Simulation summary

[Meep, on r2SCAN with the gap of HSE06] BiInO6W in Pna21, #33: ER of the wire-grid polarizer (WGP) at 248 nm = 26.8 dB, 248 nm transmittance as a wire-grid polarizer = 46 %
[r²SCAN] BeGa2O4 in P21/m, (10-1) surface: valence band maximum below the vacuum level = 6.7 eV
[HSE] O3SrTe in C2/c, #15: computed electronic band gap = 4.2 eV
[r²SCAN] AgLiLu2Mg8S12 in C2, #5, temperature: 300: four-phonon contribution to the total scattering rate of heat-carrying phonons at 300 K (BTE, r2SCAN) = 16.0 %, phonon mean free path at 50% cumulative lattice thermal conductivity at 300 K (BTE, r2SCAN) = 15.6 nm
[Boltzmann equation in r2SCAN, with La's mass set to 157.2] A-La2O3, temperature: 300, mass of: La, mass: 157.2: share of κ_lat due to interband phonon tunnelling at 300 K (r2SCAN, Boltzmann equation, mass substitution on one element) = 7.00 %, relative weight of four-phonon processes in the scattering of heat-conducting phonons at 300 K after changing the mass of one atomic species (r2SCAN Boltzmann transport) = 16.0 %, mean free path above which phonons carry half of the heat at 300 K (Boltzmann transport equation, r²SCAN, altered mass for one element) = 12.2 nm, κ_L along a at 300 K (BTE, r2SCAN, one element's mass modified) = 4.06 W m-1 K-1, κ_l,b (300 K, BTE, r2SCAN, mass substitution on one element) = 4.06 W m-1 K-1, κ_ph ∥ c (300 K, phonon BTE, DFT-r2SCAN, modified mass for one element) = 3.94 W m-1 K-1
[isotropic Eliashberg theory in r2SCAN] ScFeSi3 in I4mm, spin-orbit: if heavy: superconducting critical temperature T_c from the isotropic Eliashberg equations = 1.6 K
[r²SCAN] CCoY in P4/mmm, #123: E_form = -0.3 eV atom⁻¹
[r²SCAN] BiCuSe5Sn3 in P3m1, #156: magnetic moment per atom = 0.0 μ_B/atom
[HSE06+D3] MgO3Te in R-3, #148: E_form = -1.8 eV atom⁻¹
[G₀W₀@PBEsol] FeMn3Rh6 in Cm, #8, start: PBEsol: electron lifetime at 2 eV (G0W0 on PBEsol) = 2.9 fs, PBEsol+G₀W₀ inelastic mean free path (IMFP) of 2 eV electrons = 0.6 nm, hole lifetime at 2 eV (G0W0 on PBEsol) = 2.8 fs, hole IMFP at 2 eV from PBEsol-based G0W0 = 0.5 nm, PBEsol+G₀W₀ inelastic mean free path (IMFP) of 5 eV electrons = 1.2 nm, ratio of majority-spin to minority-spin electron inelastic mean free paths at 2 eV (G0W0 on PBEsol) = 2.8
[LDA] Ba2C6F5Sr in P-6m2, #187, compare: mixture: LDA equilibrium volume = 12.53 Å³ per atom, E_f (LDA) = -2.243 eV atom⁻¹
[optB86b-vdW] AgPt2 in P-3m1, #164: cell volume per atom = 16 Å³ per atom
[r2SCAN+rVV10] BeLiP in P63mc, #186: crystallographic density D_x = 2.17 g/cm^3, E_compound − E_competing phases = 39 meV/atom; vs experimental value: BeLiP (anti-PbFCl type, P4/nmm): density 1.98 g/cm³
[HSE] As11Si3 in Pm, #6: computed direct band gap = 1.03 eV, computed E_g^SOC = 0.90 eV
[GGA-PBEsol] Al3Hf2Ir in P63/mmc, #194, (21-30) slab: surface formation energy = 2.0 J m⁻²
[r2SCAN+rVV10] HLiSe in P-3m1, #164: computed direct band gap = 3.29 eV
[HSE] In4GaP5 in I-4m2: computed direct band gap = 1.48 eV, computed E_g^SOC = 1.44 eV, crystallographic density D_x = 4.62 g/cm^3, E_compound − E_competing phases = 17 meV/atom; vs experimental value: Ga0.2In0.8P (alloy, F-43m): band gap 1.54 eV (single crystal, 300 K, direct, absorption)
[r2SCAN+rVV10] Ga4NiSi27Sr16 in P-6m2, #187: crystallographic density D_x = 3.83 g/cm^3, E_compound − E_competing phases = 23 meV/atom, E_coh = 4.18 eV atom⁻¹, electronic DOS g(E_F) = 0.46 per eV per atom
[r2SCAN+rVV10] Sb2TeSe2 in P-3m1: E_form = -0.2 eV atom⁻¹
[r²SCAN] BeP2Si in I-42d, #122, (102) slab: surface formation energy = 1.3 J m⁻²
[Boltzmann equation in r2SCAN] ordered Ba0.2Sr0.8O in C2/m, #12: fraction of the phonon thermal conductivity carried by interband tunneling at 300 K (r2SCAN BTE) = 8.64 %, ratio of κ_L in the most conductive direction to that in the least conductive at 300 K (Boltzmann transport, r²SCAN) = 1.55, lattice thermal conductivity along the least conductive direction at 300 K (BTE, r2SCAN) = 3.22 W m-1 K-1, r2SCAN average phonon linewidth-to-frequency ratio at 300 K = 3.8 %, orientationally averaged κ_lat at 300 K from r2SCAN = 4.15 W m-1 K-1
[optB86b-vdW] AuBiBrK in P-3m1, #164: E_form = -0.6 eV atom⁻¹
[r2SCAN, quasi-harmonic to first order] cubic BaF2 in Fm-3m: α_V/3 at 300 K (r2SCAN) = 18.0 ×10⁻⁶ K⁻¹, average linear thermal expansion coefficient from 300 to 1000 K calculated with r2SCAN = 18.9 ×10⁻⁶ K⁻¹, r2SCAN-calculated mean Grüneisen constant at 300 K = 1.65, constant-volume thermal pressure coefficient at 300 K from the r2SCAN functional = 3.20 MPa/K; vs experimental value: Grüneisen parameter 1.8 (298 K)
[r²SCAN] Mg2ScNbO6 in R3: magnetic moment per atom = 0.0 μ_B/atom